DFT results

Formula & Space group & System & Functional & Remark & Result & lab value \\
\hline
zincblende aluminum monophosphide & F-43m, no. 216 & (110) facet, 5.8-Å-thick slab & r²SCAN & - & surface energy 1.1 J/m² & - \\
Ag3Ge & P-6m2, no. 187 & (11-20) facet, 4.3-Å-thick slab & MACE-MPA-0 (machine-learned potential) & - & surface energy 0.7 J/m² & - \\
chromic fluoride (CrF3) & R-3c, no. 167 & - & DFT-LDA & - & maximum spin magnetic moment on a single atom 2.706 Bohr magnetons & ordered moment 3 μB (rhombohedral VF3 type, for Cr, neutron diffraction) \\
L10 FeNi & P4/mmm, no. 123 & - & GGA-PBE & - & density of states within about 0.4 eV of the Fermi energy 0.773 states/eV per atom; spin polarization ratio near the Fermi energy -25.27 %; maximum spin magnetic moment on a single atom 2.563 Bohr magnetons & FeNi (alloy, Fm-3m): ordered moment 2.6 μB (for Fe, neutron diffuse scattering) \\
ordered InP0.6As0.4 & R3m, no. 160 & (11-20) facet, 8.6-Å-thick slab & GGA-PBE & - & mean nearest-neighbour distance 2.585 Å; separation of the film's two opposite outermost atomic planes 7.208 Å; shortest interatomic distance 2.543 Å & - \\
Cu3Au-type CdPt3 & - & - & SevenNet-l3i5 (machine-learned potential) & - & mean atomic volume 17 Å3/atom & - \\
CsRbPdBiAs & Amm2, no. 38 & - & GGA-PBE & - & average distance d_avg from Rb to the 2 nearest atoms 3.508 Å & - \\
Hf4Ti3IrSi8 & Pm & - & optB88-vdW & doubtful: it includes the strain energy of another functional's geometry & heat of formation -0.6 eV/atom & - \\
ScAlO3 & C2/m & - & TPSS & doubtful: it includes the strain energy of another functional's geometry & heat of formation -3.3 eV/atom & - \\
Nb3W2C2N3 & P3m1, no. 156 & neutral W vacancy (V_W) (site 1 of 2), supercell size: 40 atoms & vdW-DF & - & density of states within about 0.4 eV of the Fermi energy 0.273 states/eV per atom & - \\
C15 ZrZn2 & - & - & GGA-PBE & - & lattice constant a 7.401 Å & a = 7.41 Å (cubic) \\
AgP2BiS6 & - & free-standing 2D crystal & HSE & doubtful & ionization energy 7.0 eV & - \\
ordered AlAs0.5Sb0.5 & R3m, no. 160 & (11-20) facet, 10.5-Å-thick slab & GGA-PBEsol & - & computed minimum direct band gap 0.907 eV & - \\
SnGeSSe3 & - & Ge-site Al (Al_Ge) in a sheet, x_Al = 16.7% & DFT-LDA & doubtful & work function φ 6.1 eV & - \\
ordered Al0.75In0.25N & P-43m, no. 215 & neutral N vacancy (V_N), supercell size: 32 atoms & GGA-PBE & doubtful: the moment doesn't fit the electron count, so bands are partly filled on this k-mesh & net spin magnetization integrated over the cell 0.599 Bohr magnetons; maximum spin magnetic moment on a single atom 0.030 Bohr magnetons & - \\
InGaAlN3 & Cm, no. 8 & (010) facet, 6.5-Å-thick slab & HSE06@PBE & - & computed minimum direct band gap 2.525 eV & - \\
CdMn3Te4 & P-3m1, no. 164 & (10-10) facet, 11.0-Å-thick slab & r²SCAN & not the ground state & work function φ 4.9 eV & - \\
Ta2TeS3 & - & sheet & GGA-PBEsol & doubtful: the cell and its end members may not have kept one structure & alloy formation energy referenced to the corresponding TaS2 and TaTe2 sheets -8.87 meV per atom & - \\
orthorhombic barium diiodide & - & (001) facet, 5.4-Å-thick slab & HSE06@PBE & - & electron affinity χ 2.2 eV & - \\
GeSb2Se2Te2 & R-3m & - & r²SCAN & - & density of states within about 0.2 eV of the Fermi energy 0.104 states/eV per atom & - \\
ScBiSSeTe & - & neutral Se vacancy (V_Se) (next to 2 Bi and 1 Sc) in a sheet, supercell size: 20 atoms & DFT-LDA & - & thickness between the outermost atoms 6.665 Å; mean radial displacement of the defect's first coordination shell (positive outward) -0.010 Å; maximum atomic displacement in the host lattice 0.338 Å & - \\
InAlPSb & P3m1, no. 156 & (11-20) facet, 6.4-Å-thick slab & WC & - & electron affinity χ 4.7 eV & - \\
Tl2HF & - & sheet & revPBE & doubtful & ionization energy 4.6 eV & - \\
WMoSTe3 & Cm, no. 8 & free-standing 2D crystal, 3-layer slab & PBE+D3(BJ) & doubtful & ionization energy 5.1 eV & - \\